Calculations on Fe2CuAl3 in P4/mmm with MACE-MPA-0 (machine-learned potential) yield a C44 of 117.4 GPa, a polycrystalline Poisson's ratio ν (Hill average) of 0.269, a longitudinal wave speed c_L in a polycrystal of 6.570 km s⁻¹, a transverse elastic wave velocity in the polycrystal of 3.692 km s⁻¹ and a Debye temperature (elastic) of 533.4 K. Calculations on the (101) face of AuGaSe2 (gold gallium selenide) in I-42m, No. 121 (t_film = 10.3 Å) with DFT-PBEsol yield an electron affinity of 4.16 eV. Calculations on neutral H in an interstitial position in ordered W0.375Mo0.625 in P4mm, No. 99 (supercell size: 32 atoms) with DFT-r2SCAN yield an electronic density of states near the Fermi level (within about 0.4 eV) of 0.566 states/eV per atom. Calculations on substitutional vanadium on the Fe site (12-fold site) in Fe6Ga2N (iron gallium nitride) in P4/mmm, No. 123 (1 out of 24) with DFT-r2SCAN (remark: doubtful) yield an a-axis length of 3.766 Å, a lattice parameter c of 7.412 Å, a ⟨d_NN⟩ (dopant site, 12-fold coordination) of 2.616 Å and a ΔV_atom/V_atom of 0.044 %. With DFT-HSE06, we obtain for neutral Zn on the Mo site in ZnMoN2 (zinc molybdenum nitride) in P6_3mc, No. 186 (32-atom supercell, referenced to the pure elements) (remark: doubtful: it includes the strain energy of another functional's geometry) a defect formation energy of 6.26 eV. Calculations on VNICl3 in P-1 with HISS yield a theoretical band gap of 3.01 eV. Calculations on intermetallic SrMg2Ag2Sn2 (10-10) in R-3m, No. 166 (t_film = 5.4 Å) with r²SCAN+D3(BJ) (remark: doubtful: it includes the strain energy of another functional's geometry) yield a surface energy σ of 1.01 J/m^2. Calculations on Zr2Rh3Si in R-3m with DFT-r2SCAN yield an a-axis length of 5.323 Å and a lattice parameter c of 11.65 Å. With DFT (LDA), we obtain for substitutional P on the Se site (site 2 of 2) in ZnIn2S2Se2 in P1, No. 1 (1 out of 10) (remark: doubtful: it includes the strain energy of another functional's geometry) a ΔE_sub of 1.95 eV. Calculations on neutral interstitial N in Y2ScZr3N6 (yttrium scandium zirconium nitride) in C2/m, No. 12 (36-atom supercell, referenced to the pure elements) with DFT-HSE06 (remark: doubtful: it includes the strain energy of another functional's geometry) yield a defect formation energy of 2.70 eV. Calculations on Ga3Al2P3Sb2 in R3m, No. 160 with DFT (LDA) yield an electronic density of states near the Fermi level (within about 0.2 eV) of 0.032 states/eV per atom. Calculations on Hf2ZrC2N (10-10) in P-3m1, No. 164 (t_film = 11.3 Å) with DFT-HSE06 (remark: doubtful: it includes the strain energy of another functional's geometry) yield a surface energy σ of 4.07 J/m^2. With DFT-HSE06, we obtain for Hf2CN4 (10-11) in P-3m1, No. 164 (t_film = 5.7 Å) a surface energy σ of 0.88 J/m^2. Calculations on substitutional Li on the In site in WZ indium arsenide (1 out of 18) with DFT-PBEsol yield a ΔE_sub of 0.91 eV. With DFT-r2SCAN, we obtain for BiInO3 (bismuth indate) in Pnma, No. 62 a mean atomic volume of 13.7 Å³ per atom. Experiment gives it a volume of 13.99 Å³/atom (diffraction). With SG4, we obtain for SrCaCr2O8 (strontium calcium chromium oxide) in I-4m2, No. 119 a theoretical band gap of 2.51 eV.